Computed values

Q: What does PBE give for CePtSi₂ (cerium platinum silicide) (Cmcm) (biaxially strained by -1% in the (100) plane)?
A: The calculated E_gap is 0.00 eV.
When unstrained CePtSi2 (Cmcm) is measured, the band gap is 0 eV (a metal, no gap).

Task: estimate the HSEsol result for Sr₂SnTiO₆ (strontium tin titanium oxide) (Pmm2).
Answer: calculated E_gap 3.67 eV

Task: estimate the HSE06@PBE result for α-SeBr (biaxially strained by +0.8% in the (010) plane).
Answer: calculated E_gap 1.61 eV

Task: estimate the GW (G0W0 from PBE) result for ordered AlAs₀.₅Sb₀.₅ (P3m1).
Answer: calculated E_gap 1.03 eV

Q: What does RPBE give for TaWC₂ (tantalum tungsten carbide) (Fd3̄m)?
A: The calculated E_gap is 0.00 eV.

Task: estimate the PBE result for intermetallic Mo₂Ru (Fm3̄m) (under 3 GPa pressure).
Answer: calculated E_gap 0.00 eV

Task: estimate the WC result for intermetallic AgCoCuBi (P3m1).
Answer: calculated E_gap 0.00 eV

Q: What does PBE+D3(BJ) give for VMo₃S₄Se₄ (P3m1)?
A: The calculated E_gap is 0.00 eV.

Q: What does rSCAN give for Heusler MnRh2Sn (Fm-3m)?
A: The calculated E_gap is 0.00 eV.

Q: What does LDA give for Mn₃Co₆Ga₂Si (manganese cobalt gallium silicide) (P3̄m1)?
A: The calculated E_gap is 0.00 eV.

Task: estimate the PBE result for ordered ZnS₀.₇₅Se₀.₂₅ (P3m1).
Answer: calculated E_gap 1.42 eV

Task: estimate the HSE06@PBE result for Rb₂S (rubidium sulfide) (Pnma).
Answer: calculated E_gap 3.11 eV

Q: What does SCAN give for rutile TiO₂ (P4₂/mnm) (under 6 GPa pressure)?
A: The calculated E_gap is 2.21 eV.
In the lab, TiO2 (rutile, P42/mnm) at ambient pressure shows a band gap of 3.0 eV (direct).

Task: estimate the HSE06@PBE result for ZnPbNCl (P3m1) (biaxially strained by -3% in the (0001) plane).
Answer: calculated E_gap 2.21 eV

Task: estimate the PBEsol result for Co2NiAl (I4/mmm) (+1.5% shear strain between [100] and [001]).
Answer: calculated E_gap 0.00 eV

Q: What does rev-vdW-DF2 give for NbTaO₂S₂ (Cm) (biaxially strained by +0.8% in the (100) plane)?
A: The calculated E_gap is 0.00 eV.

Task: estimate the r2SCAN+rVV10 result for Al₂In₄P₃Sb₃ (P3m1).
Answer: calculated E_gap 0.00 eV

Q: What does TPSS give for Ag2Nb2O3Se3 (R3)?
A: The calculated E_gap is 0.00 eV.

Q: What does LDA give for CdMg₅Te₆ (cadmium magnesium telluride) (C2) (under uniaxial strain of -1% in the [010] direction)?
A: The calculated E_gap is 0.31 eV.

Task: estimate the HSE06 result for LiCrPBr (P3m1) (+1.5% biaxial strain in the (0001) plane).
Answer: calculated E_gap 1.25 eV

Q: What does SCAN give for PdPtNi₂Si₄ (palladium platinum nickel silicide) (Pm) (under uniaxial strain of +4.5% in the [010] direction)?
A: The calculated E_gap is 0.00 eV.

Q: What does PBEsol give for ordered Nb₀.₅Ta₀.₅Mo (Fm3̄m) (biaxially strained by -1% in the (001) plane)?
A: The calculated E_gap is 0.00 eV.

Task: estimate the HSE06 result for ScGa₂AlO₆ (scandium gallium aluminum oxide) (Cm).
Answer: calculated E_gap 4.42 eV

Task: estimate the LDA result for ordered GaTe₀.₅Se₀.₅ (P3̄m1) (under uniaxial strain of +0.75% in the [11̄00] direction).
Answer: calculated E_gap 0.16 eV
In experiments on GaTe0.5Se0.5 (alloy, monoclinic, C2/m), the band gap is 1.8 eV (nanostructure, photoluminescence).

Task: estimate the PBEsol result for HfSi₂O₆ (C2).
Answer: calculated E_gap 5.07 eV

Q: What does PBEsol give for intermetallic W₂Ta₃ (Fmmm) (under uniaxial strain of -1% in the [100] direction)?
A: The calculated E_gap is 0.00 eV.

Q: What does vdW-DF-cx give for ZrTa₂Nb₃N₆ (zirconium tantalum niobium nitride) (Cm)?
A: The calculated E_gap is 0.00 eV.

Q: What does r²SCAN give for EuAgO₂ (europium silver oxide) (R3̄m) (remark: doubtful: so small a gap may close between the k-points)?
A: The calculated E_gap is 0.07 eV.

Task: estimate the HSE06 result for NiPS₃ (C2/m) (+1% biaxial strain in (001), no Poisson relaxation).
Answer: calculated E_gap 2.66 eV
As measured, unstrained NiPS3 (monoclinic layered, C2/m) has a band gap of 1.8 eV (single crystal, spectroscopic ellipsometry).

Task: estimate the HSE06@PBE result for alpha-Zr₂N₂S (+2.4% biaxial strain in (112̄0), no Poisson relaxation).
Answer: calculated E_gap 1.63 eV
In the lab, Zr2N2S (P63/mmc) shows an optical gap of 2.9 eV (film, nanostructure, 99 nm, ellipsometry).

Task: estimate the PBEsol result for GeSiN₂O (Cc) (biaxially strained by +0.5% in the (001) plane).
Answer: calculated E_gap 3.75 eV

Q: What does HSE03 give for ordered Zr₀.₂₅Ti₀.₇₅O₂ (P2) (under uniaxial strain of +1.6% in the [001] direction)?
A: The calculated E_gap is 4.02 eV.